Simulation summary

Formula	Space group	Case	Theory	Remark	Result	experimental value
SnGe	P3m1	-	PET-OMat-S (machine-learned potential)	-	elastic stiffness constant C44 22.02 GPa; polycrystalline Poisson's ratio ν (Hill average) 0.254; HV (empirical estimate) 3.720 GPa; polycrystalline longitudinal elastic wave velocity vl 3.770 km/s; aggregate shear-wave velocity VS 2.165 km/s; Debye temperature from elastic constants 229.8 K	-
Zr3AlC2 MAX phase	P63/mmc	-	r²SCAN	-	mean density of states in a window of roughly ±0.4 eV centred on EF 0.263 states/eV per atom	-
Rb5LiS6	Amm2	-	HSE06@PBE	-	calculated lowest direct bandgap 2.622 eV	-
lithium chloride (LiCl)	P63mc	-2.4% equibiaxial strain in (0001)	PBE	-	lowest zone-center optical phonon frequency (negative if imaginary) 68.67 1/cm; average electronic part of the relative permittivity 2.476	unstrained LiCl (NaCl type, Fm-3m): electronic permittivity 2.7 (infrared reflectivity oscillator fit)
antiperovskite La3InN	Pm-3m	-1.2% equibiaxial strain in (001)	PET-MAD-S 1.6 (machine-learned potential)	-	mean atomic volume 26.2 A^3/atom	unstrained La3InN (Pm-3m): volume 26.96 Å³/atom (diffraction)
Ga2AlN3	P3m1	-	PBEsol	-	a 3.154 angstrom; c-axis length 7.725 angstrom; crystallographic density Dx 5.200 g/cm^3; mean nearest-neighbor separation 1.919 angstrom	-
3R-calcium disilicide	R-3m	-1.2% equibiaxial strain in (0001)	PBE	-	mean density of states in a window of roughly ±0.2 eV centred on EF 0.224 states/eV per atom; avg. Fermi velocity vF 4.072 10⁵ m/s; elastic strain energy 3.233 meV/atom; average of the two in-plane principal stresses (tension taken as positive) -1.981 GPa	-
NaZnCO3F	P-6m2	pressurized to 4 GPa	vdW-DF-cx	-	electron band mass 0.43 mₑ	-
SnSi3C2Ge2	Pm	+0.8% biaxial strain in the (010) plane	SevenNet-0 (machine-learned potential)	-	mean atomic volume 16.7 A^3/atom	-
SnGeO4	Pmn21	-	HSE06@PBE	-	calculated lowest direct bandgap 2.789 eV	-
MnCo2Pt3Ni2	P4mm	-	MACE-MPA-0 (machine-learned potential)	-	lowest zone-center optical phonon frequency (negative if imaginary) 54.44 1/cm	-
ScInO3	R3c	pressurized to 6 GPa	MACE-MPA-0+D3(BJ) (machine-learned potential)	-	mean atomic volume 12.0 A^3/atom	-
PtAu	P-6m2	+2.25% biaxial strain in the (0001) plane	revPBE	doubtful	mean density of states in a window of roughly ±0.2 eV centred on EF 0.600 states/eV per atom; elastic strain energy 14.46 meV/atom	-
MgZrAgTl	F-43m	-	PET-OMat-S (machine-learned potential)	-	lowest zone-center optical phonon frequency (negative if imaginary) 86.18 1/cm	-
RhCu2Al6	C2/m	-	r²SCAN	-	mean density of states in a window of roughly ±0.2 eV centred on EF 0.265 states/eV per atom	-
TaTiMo2	Cmm2	-	r²SCAN	-	mean density of states in a window of roughly ±0.2 eV centred on EF 1.032 states/eV per atom; avg. Fermi velocity vF 3.809 10⁵ m/s	-
Al4HfZrC5	R3m	+0.75% [11-20] uniaxial strain	MACE-MPA-0 (machine-learned potential)	-	mean atomic volume 12.1 A^3/atom	-
Tl2Ge2Br3I3	Cm	-	PET-OMat-S (machine-learned potential)	-	formation energy from the elements -0.69 eV/atom	-
TaNbAsP	Imm2	-3.6% biaxial strain in the (010) plane	SevenNet-0 (machine-learned potential)	-	mean atomic volume 16.5 A^3/atom	-
RuCuAl4	P4/mmm	-	PET-OMat-S (machine-learned potential)	-	bulk modulus B 104 GPa	-
Ga3O4	Fd-3m	-	PBEsol	-	crystallographic density Dx 5.887 g/cm^3; mean nearest-neighbor separation 2.025 angstrom; a 8.511 angstrom; mean first-shell distance at the Ga site 2.027 angstrom	-
potassium nitrate phase IV	-	+2% equibiaxial strain in (001)	LDA	-	elastic strain energy 0.691 meV/atom; average of the two in-plane principal stresses (tension taken as positive) 0.695 GPa	-
BiBPAs	R3m	-	PBE	doubtful: it includes the strain energy of another functional's geometry	formation energy from the elements 0.32 eV/atom	-
AgSbSeTe	P3m1	+2% equibiaxial strain in (0001)	MACE-MPA-0 (machine-learned potential)	-	elastic strain energy 4.566 meV/atom; average of the two in-plane principal stresses (tension taken as positive) 1.327 GPa	-
polar orthorhombic hafnium oxide	Pca21	(001) in-plane biaxial strain of -3.6%, no out-of-plane cell relaxation	PBE	-	mean nearest-neighbor separation 2.036 angstrom; shortest bond length from Hf to its first coordination sphere 2.006 angstrom; longest Hf bond length in the first coordination shell 2.182 angstrom	-
HfTi3O8	Cmmm	-0.75% equibiaxial strain in (010)	GFN1-xTB (tight binding)	-	calculated bandgap 1.47 eV	-
CrNiAs	P-62m	-	PBEsol	-	mean atomic volume 12.8 A^3/atom	volume 13.09 Å³/atom (diffraction)
HfSnO4	Cmmm	+2% [100] uniaxial strain	PBE	-	calculated lowest direct bandgap 2.027 eV	-
SnGeS2	P4/nmm	-	rev-vdW-DF2	-	crystallographic density Dx 4.509 g/cm^3; mean nearest-neighbor separation 2.651 angstrom; a 4.758 angstrom; c-axis length 8.310 angstrom; mean distance between the sulfur site and the 4 closest atoms 2.651 angstrom	-
zinc metasilicate (ZnSiO3)	Ibam	-0.5% [010] uniaxial strain	HSE06@PBE	-	calculated lowest direct bandgap 5.586 eV	-
Mg2ZnSe2S	Cmc21	-	PBEsol	-	calculated bandgap 2.37 eV	-
α-quartz silica	-	+1% [0001] uniaxial strain	PBEsol	-	elastic strain energy 0.273 meV/atom; uniaxial stress (tension positive) 0.908 GPa	-